* Sr5PbSe6 (P-31m): PET-MAD-S 1.6 (machine-learned potential) (remark: without LO-TO splitting) highest optical phonon frequency at Γ 179 cm⁻¹
* tetragonal FeNi9Zn2 (P4/mmm): PBEsol+DMFT highest long-lived on-site d-electron moment in the paramagnetic (PM) phase 2.374 Bohr magnetons, max. instantaneous d moment 2.652 Bohr magnetons
* ilmenite-type MgGeO3, uniaxial strain ε = -0.5% along [0001]: DD-r²SCANH computed Eg^dir 7.635 eV; vs experiment: unstrained MgGeO3 (Pbca): optical gap 5.68 eV (polycrystal, 295 K, diffuse reflectance)
* tetragonal Zn4SSeTe2 (I-42m): PET-MAD-S 1.6 (machine-learned potential) lowest zone-center optical phonon frequency (negative if imaginary) 71.37 cm⁻¹
* tetragonal Zr4TiC4 (I4/m): PBEsol V/N 13.6 Å³ per atom
* GeSi7 (Cm), -1.6% biaxial strain in the (010) plane: Tersoff (force field) V/N 19.9 Å³ per atom
* rhombohedral BiAlO3: r²SCAN hole eff. mass (directional harmonic avg.) 1.967 m_e
* Mg2SnSiN4 (I-4): r²SCAN lowest zone-center optical phonon frequency (negative if imaginary) 235.4 cm⁻¹, average high-frequency dielectric constant 4.807, directionally averaged long-wavelength refractive index 2.192, ne − no 0.083